Computed values

SrMg2Sb2 in P-3m1 by a calculation of masses (PBEsol's bands fitted to HSE06's, without spin-orbit coupling) => n-type Fermi surface complexity factor Nv*K* from HSE06 6.3, density of states effective mass for electrons mde with the HSE06 hybrid functional 1.06 m0, smallest principal electron effective mass (HSE06) 0.22 m0, largest principal electron effective mass (HSE06) 1.29 m0, min[E_CB2(k) − E_CB1(k)] for k near the CBM (HSE06) 1.18 eV, assured n-type complexity factor calculated with the HSE06 hybrid functional 6.3
CsCu12Se12 in Fmmm by r2SCAN+rVV10 => E_f -0.22 eV per atom
BeSi2As2 in I-4m2 by DFT-PBEsol => αK_T (PBEsol, 300 K) 0.98 MPa/K, magnitude of the PBEsol mean coefficient of linear thermal expansion αL at room temperature 3.9 ppm/°C
Bi2O2ICl in P4mm by r2SCAN+rVV10 => DOS effective mass of electrons mde 0.44 m0, minimum directional electron effective mass 0.29 m0, effective electron mass mn* in the direction of largest mass 1.05 m0, CB to CB+1 separation ΔE at the CBM k-point 0.69 eV, hole DOS mass 3.25 m0, smallest principal effective mass of holes 0.52 m0
Zn2(AsO4)(OH) in Pnnm by r2SCAN+rVV10 => atomic volume 11.7 A^3/atom [measured: volume = 12.06 Å³/atom (diffraction)]
Cs2SeI6 in Fm-3m by r2SCAN+rVV10 => atomic volume 41.7 A^3/atom
K2ZnTe2 in Ibam, temperature: 300, mass of: Te, mass: 16.0 by Boltzmann equation in r2SCAN, with Te's mass set to 16 => average lattice thermal conductivity at room temperature (BTE, r2SCAN) with the atomic mass of one element changed 1.62 W m⁻¹ K⁻¹, lattice thermal conductivity along the most conductive direction at room temperature (BTE, r2SCAN, atomic mass of one element changed) 2.24 W m⁻¹ K⁻¹, r2SCAN BTE phonon thermal conductivity κph in the direction of poorest heat conduction at room temperature, with one element assigned a different mass 1.16 W m⁻¹ K⁻¹, κ_lat anisotropy ratio (max/min) at room temperature from the r2SCAN phonon BTE with mass substitution on a single element 1.93, isotopically pure average lattice thermal conductivity at room temperature (r2SCAN, BTE, one element's mass changed) 1.63 W m⁻¹ K⁻¹, average frequency-normalised phonon broadening at room temperature from Boltzmann transport in r2SCAN with a modified mass for one element 4.4 %
SrPt2B in P6222 by DFT (r2SCAN) => net magnetization 0.00 μB/atom